Calculated properties

We ran HSE on triclinic ZrGa2BaO6 (space group P-1, triclinic) and found that its calculated smallest valence-to-conduction band separation at the same k-point is 5.46 eV. We ran r²SCAN on tetragonal Rh5Ru4 (space group I4/mmm, tetragonal) and found that its calculated density is 12.43 g/cm³, its energy above the lowest-energy combination of other phases is 24 meV/atom, its cohesive energy is 5.80 eV per atom and its DOS at the Fermi level is 0.90 per eV per atom. When monoclinic ScCu2YTe4 (space group P2/m, monoclinic) (ISPIN = 1) is calculated with HSEsol, the E_f is -1.04 eV per atom. We ran r²SCAN+rVV10 on NbPt5Si2 (space group P4/mcc) and found that its calculated density is 15.69 g/cm³, its energy above the lowest-energy combination of other phases is 258 meV/atom, its cohesive energy is 6.39 eV per atom and its DOS at the Fermi level is 0.51 per eV per atom. When tetragonal Sn2HfO4 (space group P4_2/mbc, tetragonal) is calculated with HSE, the calculated smallest valence-to-conduction band separation at the same k-point is 2.68 eV. We ran r²SCAN+rVV10 on orthorhombic Sc2Ac3AsS6 (space group Cmc2_1, orthorhombic) and found that its compression modulus is 66 GPa. When Li12Nb2Sb2O15(O2) (space group Cm) is calculated with HSE, the E_f is -2.08 eV per atom. We ran HSE on pure-silica zeolite RHO (SiO2) and found that its calculated smallest valence-to-conduction band separation at the same k-point is 7.58 eV. As measured, SiO2 (P42/mnm) has an optical gap of 8.75 eV (single crystal, 290 K, optical absorption threshold). When the (0001) surface of Ta6Au5C4 (space group R-3m) is calculated with r²SCAN (remark: on (0001), next to Au), the r²SCAN barrier height Eb for dissociative chemisorption of gaseous H2O is 1.37 eV, the r2SCAN activation energy for dissociation of adsorbed H2O is 1.64 eV, the energy of the H2O dissociation transition state with the r2SCAN functional is 1.37 eV and the dissociative chemisorption energy of H2O with fragments on neighbouring sites at the r²SCAN level is 1.03 eV. We ran r²SCAN on orthorhombic Ag2Nd2Ba3O5Te2 (space group Cmc2_1, orthorhombic) and found that its static dielectric constant is 22.1. We ran r²SCAN on hexagonal Co3MnTa2 (space group P6_3/mmc, hexagonal) and found that its largest local moment is 2.66 μ_B, its magnetization is 0.00 T, its spin polarization ratio at the Fermi energy (absolute value) is 0.00 % and its E(lowest non-FM order) − E(FM) is -27.2 meV per magnetic atom. We ran r²SCAN on a (10-12)-oriented hexagonal Ti5Si3C surface (space group P6_3/mcm, hexagonal) and found that its surface energy is 2.21 J/m^2. We ran r²SCAN on Sn2GeO6 (space group P21/c) and found that its calculated density is 6.73 g/cm³, its energy above the lowest-energy combination of other phases is 32 meV/atom and its cohesive energy is 4.83 eV per atom. We ran RPBE on hexagonal AgPo (space group P6_3/mmc, hexagonal) (slab: large) and found that its S adsorption energy (RPBE) is 0.49 eV. When AgMg2InS4 (space group Pmn21) is calculated with r²SCAN, the E_f is -1.11 eV per atom. We ran r²SCAN on rock salt titanium nitride (ISPIN = 1) and found that its V/N is 9.5 Å³/atom. Experimentally, TiN (Fm-3m) has a volume of 9.49 Å³/atom (diffraction).